Computed values

We ran PBEsol on Ca2CrO2Cl2 (space group I4/mmm) (remark: not the ground state; doubtful) and found that its largest single-site spin moment (m_max) is 3.389 Bohr magnetons.
When AgMnV2O6 (space group Cmcm) is calculated with r²SCAN, the largest single-site spin moment (m_max) is 4.530 Bohr magnetons.
We ran PBEsol on SbFeSe3 (space group R3c) and found that its largest single-site spin moment (m_max) is 2.672 Bohr magnetons.
When CuAlCr4S8 (space group F-43m) (+2% (111) biaxial strain, out-of-plane dimension fixed) is calculated with PBEsol, the largest single-site spin moment (m_max) is 2.882 Bohr magnetons, the elastic strain energy is 8.931 meV atom⁻¹ and the avg. in-plane stress (+ = tension) is 4.322 GPa. As measured, unstrained CuAlCr4S8 (F-43m) has an ordered moment of 2.2 μB (for Cr, 2 K, powder neutron diffraction).
We ran r²SCAN on LaBi3Fe4O12 (space group Pm) and found that its largest single-site spin moment (m_max) is 4.010 Bohr magnetons.
When V4Co2C (space group Fd-3m) is calculated with PBE, the largest single-site spin moment (m_max) is 0.450 Bohr magnetons.
We ran PBEsol on CdMnS2 (space group Cm) and found that its largest single-site spin moment (m_max) is 4.061 Bohr magnetons.
When KTlCr2F6 (space group Fm-3m) (+3% (001) biaxial strain, out-of-plane dimension fixed) is calculated with PBEsol, the largest single-site spin moment (m_max) is 3.702 Bohr magnetons and the avg. in-plane stress (+ = tension) is 4.614 GPa.
We ran WC on TiVO4 (space group P21/c) (+1.5% equibiaxial strain in (001)) and found that its largest single-site spin moment (m_max) is 0.704 Bohr magnetons.
We ran PBE+U on CdMnTe2 (space group P3m1) (remark: not the ground state) and found that its largest single-site spin moment (m_max) is 4.572 Bohr magnetons.
We ran PBE on Sr2RuSnO6 (space group I4/m) (remark: not the ground state; doubtful) and found that its largest single-site spin moment (m_max) is 1.412 Bohr magnetons.
We ran PBEsol on bismuth ferrite (BiFeO3) (space group R3m) (pressurized to 12 GPa) (remark: doubtful) and found that its largest single-site spin moment (m_max) is 2.210 Bohr magnetons. Measurements on BiFeO3 (rhombohedrally distorted perovskite, R3c) at ambient pressure find an ordered moment of 4.11 μB (single crystal, for Fe).
When trirutile cobalt tantalate is calculated with PBE+U, the largest single-site spin moment (m_max) is 2.651 Bohr magnetons.
When Li4SbVO6 (space group C2/c) is calculated with PBE+U, the largest single-site spin moment (m_max) is 1.880 Bohr magnetons.
We ran RPBE on La2CoTiO6 (space group P4/mmm) (remark: doubtful) and found that its largest single-site spin moment (m_max) is 0.637 Bohr magnetons. In experiments on La2CoTiO6 (P21/c), the ordered moment is 2.88 μB (for Co, 1.5 K, neutron powder diffraction).
When potassium chromium disulfide (KCrS2) (space group R-3m) is calculated with WC, the largest single-site spin moment (m_max) is 2.794 Bohr magnetons. Experiment gives it an ordered moment of 3.04 μB (for Cr, by neutron scattering).
We ran PBE+U on ZnV2O4 (space group I41/a) and found that its largest single-site spin moment (m_max) is 1.900 Bohr magnetons. Measurements on ZnV2O4 (spinel) find an ordered moment of 0.6 μB (for V, approximate, below Néel temperature).
When NaMgVF6 (space group P-31c) is calculated with r²SCAN, the largest single-site spin moment (m_max) is 1.850 Bohr magnetons.
We ran PBE on CFTS (Cu2FeSnS4) (space group Fmm2) (+3% (001) biaxial strain, out-of-plane dimension fixed) and found that its largest single-site spin moment (m_max) is 3.193 Bohr magnetons and its avg. in-plane stress (+ = tension) is 3.972 GPa.
When HfTi2VO8 (space group Pm) (uniaxial strain ε = +2.4% along [100]) is calculated with BLYP, the largest single-site spin moment (m_max) is 0.982 Bohr magnetons.
We ran PBE+U on Ag2MnV2F14 (space group C2/m) and found that its largest single-site spin moment (m_max) is 4.620 Bohr magnetons.
We ran PBE+U on SrLaFe2O5 (space group Pmc21) and found that its largest single-site spin moment (m_max) is 4.200 Bohr magnetons.
When LiNiF3 (space group R-3) is calculated with r²SCAN, the largest single-site spin moment (m_max) is 1.750 Bohr magnetons.
When BaBi2Mn2O8 (space group R-3) is calculated with r²SCAN, the largest single-site spin moment (m_max) is 2.760 Bohr magnetons.
We ran r²SCAN on Ca5Mn4CO13 (space group Pm) and found that its largest single-site spin moment (m_max) is 3.720 Bohr magnetons.
We ran r²SCAN on Pb2RuMnO6 (space group I4/m) and found that its largest single-site spin moment (m_max) is 3.740 Bohr magnetons.
We ran PBE+U on BiCr2FeO6 (space group R3) and found that its largest single-site spin moment (m_max) is 4.240 Bohr magnetons.
We ran PBE+U on YCo2F8 (space group I-42m) and found that its largest single-site spin moment (m_max) is 3.060 Bohr magnetons.
We ran PBE+U on NaCrOF3 (space group P21) and found that its largest single-site spin moment (m_max) is 2.340 Bohr magnetons.
We ran PBE on CaMnSSe (space group Cm) (uniaxial strain ε = -1.6% along [100]) and found that its largest single-site spin moment (m_max) is 4.645 Bohr magnetons.
We ran PBE on an atomically thin sheet of MnBi2Te4 (+1.5% in-plane biaxial strain) and found that its largest single-site spin moment (m_max) is 4.082 Bohr magnetons.
When NaCu4CrF12 (space group Cmmm) is calculated with PBE+U, the largest single-site spin moment (m_max) is 2.940 Bohr magnetons.